compound; symmetry; case; method; remark; highest-frequency Γ mode without LO–TO splitting [cm^-1]; experiment
trigonal GeSi10C; P3m1; -; GFN1-xTB (tight binding); without LO-TO splitting; 642; -
PdAl2Se4; I-42m; -; PET-OMAD-S (machine-learned potential); without LO-TO splitting; 387; -
tetragonal VRhZn; P4/nmm; -1% (001) biaxial strain; DFT (PBEsol); without LO-TO splitting; 343; -
NaIn2GaBr4; P2/m; -; MACE-MPA-0 (machine-learned potential); without LO-TO splitting; 119; -
NaK2I3; I4/mmm; -; PET-MAD-S 1.6 (machine-learned potential); without LO-TO splitting; 124; -
tetragonal SrCaAl; P4/nmm; -; DFT (PBEsol); without LO-TO splitting; 208; -
Ag3SO4F; P-43m; at 4 GPa; PBEsol+D3(BJ); without LO-TO splitting; 1031; -
monoclinic ScBiSb2Se2Te4; Pm; +1.5% equibiaxial strain in (010), other strain components zero; rVV10; without LO-TO splitting; 208; -
tetragonal Hg2CuSbS4; I-42m; -; PET-OMAD-S (machine-learned potential); without LO-TO splitting; 284; -
Pb3CdSe2Te2; R3m; -; DFT (r2SCAN); without LO-TO splitting; 174; -
trigonal Cu2HfP2; P-3m1; -; DFT (PBEsol); without LO-TO splitting; 357; -
tetragonal TiCo3Al2; P4/mmm; -; DFT (PBEsol); without LO-TO splitting; 399; -
orthorhombic Li3Ta2NbO9; Cmmm; -; DFT (PBEsol); without LO-TO splitting; 954; -
ferroelectric orthorhombic HfO2; -; -2% (001) biaxial strain; DFT (PBEsol); without LO-TO splitting; 756; unstrained HfO2 (P21/c): highest zone-centre phonon 773 cm⁻¹ (Raman scattering)
trigonal Hf2SSe2Te; P3m1; -; rVV10; without LO-TO splitting; 276; -
trigonal Sr2TeI2; P-3m1; +2% equibiaxial strain in (0001), other strain components zero; r2SCAN+D3(BJ); without LO-TO splitting; 146; -
rhombohedral Ga2AlB2Sb5; R3m; -; DFT (r2SCAN); without LO-TO splitting; 572; -
hexagonal BaZrAs2; P63/mmc; -; hybrid DFT (HSE06); without LO-TO splitting; 234; -
FeB-type HfSi; -; pressure: 2.5 GPa; DFT (r2SCAN); without LO-TO splitting; 421; -
CsTlO2; R-3m; -2.25% biaxial strain in the (0001) plane, other dimensions held; DFT-LDA; without LO-TO splitting; 441; -
tetragonal Y2AgSn; P4/mmm; -; PET-OMAD-S (machine-learned potential); without LO-TO splitting; 180; -
hexagonal Ti3Co2Ni3; P-62m; -; DFT (PBEsol); without LO-TO splitting; 290; -
P-Ti3AlC; -; -; HSE03; without LO-TO splitting; 715; -
tetragonal TaIrRhZn; I-4m2; -; PET-OMat-S (machine-learned potential); without LO-TO splitting; 192; -
monoclinic Cu2CdSnSTe3; Cm; pressure: 0.5 GPa; MACE-MPA-0 (machine-learned potential); without LO-TO splitting; 270; -
rhombohedral NaPt2S3; R-3m; -; hybrid DFT (HSE06); without LO-TO splitting; 367; -
cubic Ca3AuN; Pm-3m; +1.2% [001] uniaxial strain; hybrid DFT (HSE06); without LO-TO splitting; 330; -
tetragonal Mo2IrRh; P4/mmm; +0.8% (001) biaxial strain; MACE-MPA-0 (machine-learned potential); without LO-TO splitting; 147; -
trigonal Nb2V2CN3; P3m1; -; DFT (PBEsol); without LO-TO splitting; 679; -
rhombohedral InGaS2; R3m; -1% [0001] uniaxial strain; PET-OMat-S+D3(BJ) (machine-learned potential); without LO-TO splitting; 330; -
monoclinic SbBiTeSe2; Cm; -; r2SCAN+D3(BJ); without LO-TO splitting; 186; SbBiTeSe2 (alloy, R-3m): highest zone-centre phonon 186.6 cm⁻¹ (5 K, Raman)
rhombohedral WTi2ZrC4; R3m; -; MACE-MPA-0 (machine-learned potential); without LO-TO splitting; 676; -